compound	symmetry	method	volume [Å³/atom]	observed
Cs3GaAs2	C2/c	DFT-r2SCAN	45.6	Cs3GaAs2 (P21/c): volume 40.30 Å³/atom (diffraction)
Ag2Al	Fmmm	MACE-MPA-0 (machine-learned potential)	16.8	-
Ag2CrBr6	R-3	optB88-vdW	26.6	-
Ga5Sb3Se3	Pmm2	PET-OMat-S (machine-learned potential)	29.5	-
Ge4P5N3	R3	DFT-r2SCAN	14.0	-
ZrCoSi	P4/nmm	DFT-r2SCAN	14.9	-
Cs2Rb2OAt2	I4/mmm	DFT-r2SCAN	45.3	-
HfTa2MoC4	C2/m	PET-OMAD-S (machine-learned potential)	11.0	-
W3SiO8	Immm	SOGGA	10.1	-
PdRhSe3	R-3	DFT-PBEsol	19.2	-
Cd2Zn4S3Se3	Cm	DFT-PBEsol	22.6	-
Ag2Au6Al	Immm	DFT-HSE06	17.2	-